First-principles data

At the PBE level, Au6SnSb (Pmm2) shows an atomic volume of 20.3 Å^3/atom. According to PET-OMat-S (machine-learned potential), Cd2 Cl1 Sb1 (No. 156) has an atomic volume of 34.9 Å^3/atom. According to PBEsol, C3 Si3 Sn2 (No. 156) (at a pressure of 2 GPa) has an atomic volume of 15.1 Å^3/atom. According to PBEsol, ordered Mg0.25Zn0.75S0.75Se0.25 (No. 160) (uniaxial strain ε = +1% along [1-100]) has an atomic volume of 20.9 Å^3/atom. At the r2SCAN level, wurtzite gallium(III) antimonide (No. 186) shows an atomic volume of 28.7 Å^3/atom. According to PBE, Co7 Fe1 (No. 123) has an atomic volume of 11.1 Å^3/atom. At the SevenNet-0 (machine-learned potential) level, ordered CuS0.5Se0.5 (No. 156) (biaxial ε_∥ = -0.75%, (0001) plane) shows an atomic volume of 18.3 Å^3/atom. At the PET-OMAD-S (machine-learned potential) level, C1 Ge1 Pb1 Si1 (No. 156) shows an atomic volume of 19.7 Å^3/atom. At the LDA level, As1 In3 P2 (No. 156) (biaxial ε_∥ = -2%, (0001) plane) shows an atomic volume of 24.8 Å^3/atom. According to PET-OMAD-S+D3(BJ) (machine-learned potential), cubic double perovskite Sr2CdWO6 (Fm-3m) (at 2 GPa) has an atomic volume of 13.4 Å^3/atom. Experimentally, GaP (F-43m) has a volume of 20.24 Å³/atom (diffraction). At the GFN1-xTB (tight binding) level, zinc-blende GaP (F-43m) shows an atomic volume of 22.5 Å^3/atom. Measurements on ZnS (10-layer polytype, P63mc) find a volume of 19.76 Å³/atom (diffraction). At the r2SCAN level, zinc monosulfide (No. 194) shows an atomic volume of 16.4 Å^3/atom. According to MACE-MPA-0 (machine-learned potential), Br1 F1 Rb2 (No. 127) has an atomic volume of 32.5 Å^3/atom. Measurements on unstrained Pd (Fm-3m) find a volume of 14.75 Å³/atom (diffraction). According to PW91, palladium (biaxial ε_∥ = -1%, (001) plane) has an atomic volume of 15.2 Å^3/atom. As measured, unstrained Ag5PS4Cl2 (Amm2) has a volume of 21.53 Å³/atom (diffraction). At the PET-OMat-S (machine-learned potential) level, Ag5PS4Cl2 (Amm2) (+0.8% biaxial strain in the (010) plane) shows an atomic volume of 22.3 Å^3/atom. When PbTe (Fm-3m) is measured, the volume is 33.60 Å³/atom (diffraction). According to PET-OMat-S (machine-learned potential), rock-salt lead monotelluride (No. 225) has an atomic volume of 35.5 Å^3/atom. According to MACE-MPA-0 (machine-learned potential), Ga1 La2 O6 Sc1 (No. 225) has an atomic volume of 12.7 Å^3/atom. At the MACE-MPA-0 (machine-learned potential) level, Cl6 P1 Rb1 Sn2 (No. 123) (biaxial ε_∥ = +2.4%, (100) plane) shows an atomic volume of 33.8 Å^3/atom. At the CHGNet 0.3.0 (machine-learned potential) level, Ba2 F1 N1 (No. 164) (biaxial ε_∥ = +1.5%, (0001) plane) shows an atomic volume of 24.5 Å^3/atom. At the MACE-MPA-0 (machine-learned potential) level, Co3 Fe2 Ni3 (No. 115) (biaxial ε_∥ = -2.4%, (001) plane) shows an atomic volume of 11.0 Å^3/atom. According to SevenNet-l3i5 (machine-learned potential), ordered Cd0.5Zn0.5O (No. 160) has an atomic volume of 14.6 Å^3/atom. According to PBEsol, CsCl-type PdIn (at a pressure of 2.5 GPa) has an atomic volume of 16.9 Å^3/atom. According to PET-OMAD-S (machine-learned potential), Ag2 In1 O5 Ta1 (No. 99) has an atomic volume of 14.3 Å^3/atom. At the PET-OMat-S (machine-learned potential) level, Ge2 Sb1 Sc1 Te2 (No. 99) shows an atomic volume of 24.4 Å^3/atom.